First-principles data

HfSnSi2O8 (I-4m2) by DFT-PBE -> elastic Debye temperature 589.6 K
SrBi2O4, nanosheet, biaxial in-plane strain ε = +0.75% by HSE06@PBE -> electron affinity 1.76 eV
In6P5As (Pm) by PET-OMAD-S (machine-learned potential) -> volume 25.9 Å³ per atom
ordered Zr0.75Ti0.25O2 (Pmm2, no. 25) by DFT (LDA) -> hole mass (harmonic mean over directions) 1.582 m_e
Zr4S2Se3Te3 (P3m1, no. 156) by PET-OMat-S (machine-learned potential) (remark: doubtful: it includes the strain energy of another functional's geometry) -> formation energy -1.09 eV per atom
bcc cobalt metal by DFT-PBE -> volume 11.1 Å³ per atom [experiment: Co (Fm-3m): volume = 11.13 Å³/atom (291 K, diffraction)]
perovskite yttrium orthoscandate by DFT-PBE -> volume 12.5 Å³ per atom
MoGeSi (I4mm, no. 107), +3% [110] uniaxial strain by DFT-PBE -> mean transverse strain -0.390 %
Ba2SrO3 (P-3m1, no. 164), pressure: 1 GPa by GW (G₀W₀@PBE) -> calculated smallest direct gap 3.760 eV
cubic caesium lead bromide, +3% [110] uniaxial strain by DFT-PBEsol -> volume 40.6 Å³ per atom [experiment: unstrained CsPbBr3 (Pm-3m): volume = 40.45 Å³/atom (diffraction)]
Ca6CoPdTi2O12 (R32, no. 155) by DFT-PBEsol (remark: doubtful: a missing or small moment may come from starting with too little spin, or none) -> density of states within about 0.4 eV of the Fermi level 0.382 states/eV per atom, spin polarisation near the Fermi level -34.74 %, largest spin moment on one atom 2.577 μB
rock-salt LiBr (Fm-3m) by RPBE -> calculated smallest direct gap 4.905 eV [experiment: band gap = 7.95 eV (NaCl structure)]
cubic tungstia by PET-OMAD-S (machine-learned potential) -> shear modulus (Hill average) 125.1 GPa, Young's modulus (Hill average) 318.5 GPa, elastic constant C11 614.5 GPa, elastic constant C12 43.63 GPa, elastic constant C44 66.59 GPa
ordered ZnS0.75Se0.25 (P3m1, no. 156), under biaxial strain of +1.5% in the (11-20) plane by CHGNet 0.3.0 (machine-learned potential) -> energy relative to the unstrained cell 2.457 meV/atom, mean in-plane stress, positive in tension 1.305 GPa
SnZnSeTe (R3m) by PET-OMAD-S (machine-learned potential) (remark: without LO-TO splitting) -> highest zone-center phonon frequency 202 cm⁻¹
Nb4WC5 (R-3m, no. 166) by MACE-MPA-0 (machine-learned potential) -> volume 11.2 Å³ per atom
TaNb3CB3 (R3m, no. 160) by MACE-MPA-0 (machine-learned potential) (remark: without LO-TO splitting) -> highest zone-center phonon frequency 677 cm⁻¹
W2Mo2SSe7 (P3m1, no. 156), under biaxial strain of -0.5% in the (0001) plane by PBE+D3(BJ) -> strain normal to the (0001) plane 0.196 %
Y2TaNbO8 (P2, no. 3), pressure: 4 GPa by DFT (LDA) -> hole mass (harmonic mean over directions) 1.775 m_e
Pb3Ge7C2 (Cm, no. 8), using the Sn3Ge7C2 cell parameters by DFT-r2SCAN -> mean distance to the nearest neighbour 2.269 Å, mean distance from the Pb site to its 4 nearest neighbours 2.596 Å
Cd3SSeTe (P3m1, no. 156) by DFT-PBEsol -> bulk modulus 49 GPa
K2CaC2O6 (R-3m, no. 166), +1.5% [1-100] uniaxial strain by MACE-MPA-0+D3(BJ) (machine-learned potential) -> energy relative to the unstrained cell 1.003 meV/atom, uniaxial stress, positive in tension 1.542 GPa
SnTiO2Se (Pmm2, no. 25) by DFT-PBEsol -> volume 17.2 Å³ per atom
SnGeSSe3 (Pm, no. 6) by HSEsol (remark: doubtful: the step to a band edge, which was taken from another method's bands, may not hold here) -> calculated smallest direct gap 0.699 eV